| Formula | Symmetry | System | Method | Remark | Result | observed |
|---|---|---|---|---|---|---|
| WMoS3Te | P3m1 | -1.5% biaxial strain in the (0001) plane | PET-OMat-S+D3(BJ) (machine-learned potential) | - | lowest zone-center optical phonon frequency (negative if imaginary) 28.41 1/cm | - |
| MnTa2O6 | P42/mnm | on the lattice of MgTa2O6 | PBE | - | magnetic moment per atom 0.6 μB per atom | - |
| HfIr3Rh3As4 | Amm2 | +1% biaxial strain in the (100) plane | MACE-MPA-0 (machine-learned potential) | - | mean atomic volume 16 Å^3/atom | - |
| Sn3Ge3N8 | P-6 | -2% biaxial strain in the (0001) plane | SevenNet-l3i5 (machine-learned potential) | - | mean atomic volume 14 Å^3/atom | - |
| 1T-HfSe2 | P-3m1 | +3% equibiaxial strain in (0001) | GW (G₀W₀@PBE) | - | calculated band gap 1.0 eV | unstrained HfSe2 (1T octahedral layered, P-3m1): band gap 1.13 eV |
| rutile NbO2 | P42/mnm | - | PBEsol | - | lattice parameter a 4.921 Å; unit cell dimension c 2.883 Å; theoretical density 5.941 g/cm^3; mean nearest-neighbor separation 2.010 Å | a = 4.82, c = 2.98 Å (C4 (rutile type)), density 5.9 g/cm³ (rutile type) |
| YScAlN3 | P3m1 | -2.4% biaxial strain in the (10-10) plane | HSE06 | - | calculated band gap 1.2 eV | - |
| PbHf2SiO8 | P2 | - | CHGNet 0.3.0 (machine-learned potential) | without LO-TO splitting | highest-frequency Γ mode without LO–TO splitting 749 1/cm | - |
| InAlO3 | C2/m | - | PBE | doubtful | reciprocal of the direction-averaged inverse hole effective mass 0.875 mₑ | - |
| stishovite (SiO2) | - | - | rSCAN | - | mean atomic volume 8 Å^3/atom | volume 7.77 Å³/atom (300 K, diffraction) |
| L12 Pt3Sn | - | - | PBE | - | incompressibility 195 GPa | - |
| Sn2GaTaO6 | P4/mmm | - | HSE06@PBE | - | calculated band gap 2.6 eV | - |
| CdHgPBr | Pmm2 | - | MACE-MPA-0 (machine-learned potential) | - | lowest zone-center optical phonon frequency (negative if imaginary) 46.66 1/cm | - |
| ZrNbN2 | P4/mmm | -3% strain applied along the [110] axis | PET-OMat-S (machine-learned potential) | without LO-TO splitting | highest-frequency Γ mode without LO–TO splitting 556 1/cm | - |
| Ta2O5 | Pmmn | - | PBEsol | doubtful: it includes the strain energy of another functional's geometry | E − E(I4/mmm) -149.6 meV atom⁻¹ | - |
| Pb3Zr2S7 | I4/mmm | - | PBEsol | - | ΔH_f -0.9 eV atom⁻¹ | - |
| CrFeNi2 | Pmmm | - | PBEsol | - | ΔH_f 0.0 eV atom⁻¹ | - |
| LaAl2N3 | P-3m1 | - | PBEsol | - | theoretical density 5.868 g/cm^3; mean nearest-neighbor separation 2.168 Å; lattice parameter a 3.125 Å; unit cell dimension c 7.860 Å; average distance from the Al site to its 6 nearest neighbors 2.120 Å | - |
| TiNb3Ni12 | Pmm2 | - | PBE | - | mean atomic volume 12 Å^3/atom | - |
| Na5YSe2S2 | P21 | - | PET-OMat-S (machine-learned potential) | - | ΔH_f -1.3 eV atom⁻¹ | - |
| AuCu2Sn3 | Cm | +1.5% equibiaxial strain in (001) | r2SCAN | - | largest Cu–ligand distance in the first coordination shell 2.895 Å; out-of-plane strain normal to (001) -1.445 % | - |
| TaAl | Pm-3m | - | PBE | - | electronic density of states near the Fermi level (within about 0.2 eV) 0.961 states/eV per atom; average v_F 4.366 10⁵ m/s | - |
| TaTiSi2 | Cmmm | +1.6% equibiaxial strain in (010) | PET-OMAD-S (machine-learned potential) | without LO-TO splitting | highest-frequency Γ mode without LO–TO splitting 358 1/cm | - |
| WS2 | - | ultrathin sheet, biaxially strained in plane by +1.6% | PET-OMat-S (machine-learned potential) | without LO-TO splitting | highest-frequency Γ mode without LO–TO splitting 418 1/cm | - |
| CaCdBr4 | P2/m | - | HSE06@PBE | - | calculated band gap 4.1 eV | - |
| CaSnCl4 | P4/nmm | - | rev-vdW-DF2 | - | calculated lowest direct band-gap energy E_dir 3.137 eV | - |
| Sc2GaAlO6 | R3 | with the lattice vectors of Sc2InAlO6 | PBE | - | calculated lowest direct band-gap energy E_dir 3.611 eV | - |
| Sc2GeSiO7 | Cm | -0.8% equibiaxial strain in (001) | r²SCAN+rVV10 | - | mean atomic volume 12 Å^3/atom | - |
| anti-CdI2-type Ti2O | - | at 4 gigapascals | LAK | - | electronic density of states near the Fermi level (within about 0.2 eV) 0.309 states/eV per atom; average v_F 4.226 10⁵ m/s | - |
| Na3HF2 | C2/m | -0.8% strain applied along the [100] axis | HSE06@PBE | - | calculated lowest direct band-gap energy E_dir 5.398 eV | - |
| Na2AgAl3O6 | C2/m | C2/m site ordering, fraction of unlike pairs = 56% | r²SCAN+D3(BJ) | - | mean atomic volume 10 Å^3/atom | - |
| Zn2SSe | P3m1 | +0.5% biaxial strain in the (0001) plane | PBE+D3(BJ) | - | reciprocal of the direction-averaged inverse hole effective mass 0.344 mₑ; strain energy per atom 0.408 meV atom⁻¹; average in-plane stress (σ_xx + σ_yy)/2 (tensile > 0) 0.557 GPa | - |